We ran DD-r2SCANH with spin-orbit coupling on KBrO3 (potassium bromate) [R3m] and found that its computed E_gap is 6.84 eV.

When monoclinic lithium metavanadate is calculated with r2SCAN meta-GGA, the E_f is -2.53 eV/atom.

When SrLa2Ti3O10 [Cmcm] is calculated with r2SCAN meta-GGA, the computed E_gap is 2.57 eV. When SrLa2Ti3O10 (C222) is measured, the band gap is 3.14 eV (powder, diffuse reflectance).

When Cs2WCl6 (cesium hexachlorotungstate(IV)) [I4/mmm] is calculated with r2SCAN+rVV10, the V/N is 29.3 Å^3/atom. In the lab, Cs2WCl6 (Fm-3m) shows a volume of 29.87 Å³/atom (293 K, diffraction).

We ran r2SCAN meta-GGA on omeiite (OsAs2) [Pnnm] and found that its E_f is -0.28 eV/atom.

We ran isotropic Eliashberg theory in PBEsol on Cd2Ba [Imma] and found that its isotropic Eliashberg Tc is 0.0 K.

We ran r2SCAN+rVV10 on TlLu(SO4)2 [C2/m] and found that its frequency of the softest optical mode at the Brillouin-zone center is 25 cm⁻¹ and its highest zone-centre vibrational frequency including the LO shift is 1272 cm⁻¹.

When AlNbB4 [P6/mmm] is calculated with r2SCAN meta-GGA, the V/N is 8.8 Å^3/atom.